Computed values

Within SevenNet-0 (machine-learned potential), La<sub>2</sub>TiScO<sub>6</sub> in P4/mmm is found to have a K<sub>0</sub> of 155 GPa.

Within MACE-MPA-0 (machine-learned potential), cubic double perovskite strontium magnesium molybdenum oxide is found to have a K<sub>0</sub> of 131 GPa.

PdAuSn<sub>8</sub> in C222 was studied in PET-OMAD-S (machine-learned potential), where its K<sub>0</sub> equals 61 GPa.

TaMoS2Se2 in P-6m2 was studied in PBE+D3(BJ), where its K<sub>0</sub> equals 56 GPa.

Experimentally, AgGaS2 (I-42d) has a bulk modulus of 60 GPa (isothermal, static compression). Within r²SCAN, chalcopyrite silver gallium disulfide is found to have a K<sub>0</sub> of 69 GPa.

Within AM05, LiAl<sub>5</sub>S<sub>8</sub> in F-43m is found to have a K<sub>0</sub> of 77 GPa.

Within MACE-MPA-0 (machine-learned potential), LiTaRu<sub>2</sub> in Fm-3m (same cell size and shape as LiWRu<sub>2</sub>) is found to have a K<sub>0</sub> of 218 GPa.

Within EAM (force field), TaMoCo<sub>4</sub> in F-43m is found to have a K<sub>0</sub> of 182 GPa.

Within MACE-MPA-0 (machine-learned potential), InAlPAs in Pmm2 (same cell size and shape as InGaPAs) is found to have a K<sub>0</sub> of 68 GPa.

YScInN<sub>3</sub> in P3m1 was studied in GGA-PBEsol, where its K<sub>0</sub> equals 185 GPa.

Pb<sub>3</sub>CGe<sub>2</sub> in I-4m2 was studied in PET-OMAD-S (machine-learned potential), where its K<sub>0</sub> equals 48 GPa.

Within PET-OMat-S (machine-learned potential), NbInBi in Cc is found to have a K<sub>0</sub> of 76 GPa.

Ga<sub>2</sub>AlAs<sub>3</sub> in P3m1 was studied in r²SCAN, where its K<sub>0</sub> equals 74 GPa.

Within Stillinger-Weber (force field), Hg<sub>5</sub>Zn<sub>3</sub>SSe<sub>7</sub> in R3m is found to have a K<sub>0</sub> of 59 GPa.

Within GGA-PBEsol, CdHg<sub>2</sub>STe<sub>2</sub> in P3m1 is found to have a K<sub>0</sub> of 45 GPa.

Within DFT-LDA, MoGeO4 in Cmmm is found to have a K<sub>0</sub> of 270 GPa.

SrCu<sub>2</sub>S<sub>2</sub> in I4/mmm was studied in GGA-PBEsol, where its K<sub>0</sub> equals 81 GPa.

Within GGA-PBEsol, ScLuO3 in P3m1 is found to have a K<sub>0</sub> of 171 GPa.

Within PET-OMat-S (machine-learned potential), TaCrN<sub>2</sub> in P-6 is found to have a K<sub>0</sub> of 275 GPa.

Within MACE-MPA-0 (machine-learned potential), Mg<sub>2</sub>InGa<sub>3</sub>O<sub>8</sub> in R-3m is found to have a K<sub>0</sub> of 153 GPa.

Within GGA-PBE, Sc<sub>2</sub>InAlN<sub>4</sub> in Cmmm is found to have a K<sub>0</sub> of 193 GPa.

SiNb2N3 in P-3m1 was studied in PET-OMat-S (machine-learned potential), where its K<sub>0</sub> equals 280 GPa.

Within MACE-MPA-0+D3(BJ) (machine-learned potential), PbSi<sub>2</sub>N<sub>4</sub> in Imma is found to have a K<sub>0</sub> of 231 GPa.

When Bi2Te3 (R-3m) is measured, the bulk modulus is 37.4 GPa (at room temperature). Bi2Te3 in R-3m was studied in PBE+D3(BJ), where its K<sub>0</sub> equals 38 GPa.

NaLiBi2Hf4O12 in Pm was studied in MACE-MPA-0 (machine-learned potential), where its K<sub>0</sub> equals 138 GPa.

Within GGA-PBEsol, CaAgAs in P6<sub>3</sub>/mmc (same cell size and shape as CaAuAs) is found to have a K<sub>0</sub> of 62 GPa.

InAlAsSb in Pmm2 was studied in GGA-PBEsol, where its K<sub>0</sub> equals 54 GPa.

zinc-blende SnC in F-43m was studied in GGA-PBEsol, where its K<sub>0</sub> equals 134 GPa.

titanium orthosilicate (TiSiO<sub>4</sub>) in Cmmm was studied in SevenNet-l3i5 (machine-learned potential), where its K<sub>0</sub> equals 222 GPa.

Within GGA-PBEsol, Ga3PAs2 in P3m1 (on the lattice of In3PAs2) is found to have a K<sub>0</sub> of 21 GPa.

Within MACE-MPA-0 (machine-learned potential), Nb3MoSi4 in Pm is found to have a K<sub>0</sub> of 193 GPa.

Within GGA-PBEsol, SnSi3C4 in P-43m is found to have a K<sub>0</sub> of 188 GPa.